First-principles data

With r²SCAN, we obtain for RhPSe [P2₁3] a volume of 16.5 Å^3/atom.

With GGA-PBEsol, we obtain for SrIn₄Bi₂ [C2/m] a volume of 28.3 Å^3/atom.

Calculations on Bi₂O₂Se [I4/mmm] with MACE-MPA-0 (machine-learned potential) yield a volume of 19.1 Å^3/atom. Experiment gives it a volume of 18.49 Å³/atom (diffraction).

With r2SCAN+SOC, we obtain for HfNbMo₂C₄ [Pmm2] a volume of 11.0 Å^3/atom.

Calculations on Fe₂Ni₃ [I4/mmm] with MACE-MPA-0 (machine-learned potential) yield a volume of 11.3 Å^3/atom.

With HSE, we obtain for TiTa₂Mo [Immm] a volume of 17.1 Å^3/atom.

With BLYP, we obtain for La₂PtPdP₂ [P-6m2] (+2% biaxial strain in the (0001) plane) a volume of 23.4 Å^3/atom.

Calculations on Ti₄W [I4/m] with EAM (force field) yield a volume of 17.3 Å^3/atom.

Calculations on LaCo₂B₂ [I4/mmm] (at 6 GPa) with GGA-PBEsol yield a volume of 12.3 Å^3/atom.

With r²SCAN, we obtain for CuCd₂GaTe₄ [I-4] a volume of 31.0 Å^3/atom.

With DFT-LDA, we obtain for Ga5P2As2Sb [I-4m2] a volume of 22.1 Å^3/atom.

Calculations on Sc₂GaN₃ [I4/mmm] (+2% biaxial strain in the (001) plane) with r²SCAN yield a volume of 11.1 Å^3/atom.

Calculations on HfTaGe [Fmmm] with HSE yield a volume of 17.8 Å^3/atom.

With r²SCAN, we obtain for HfV2CN2 [I4mm] a volume of 10.0 Å^3/atom.

Calculations on Mg₃Hf₂ZrPd₆ [Immm] with PET-OMAD-S (machine-learned potential) yield a volume of 16.8 Å^3/atom.

Calculations on MgHgSe2 [P3m1] with MS-PBEl yield a volume of 28.4 Å^3/atom.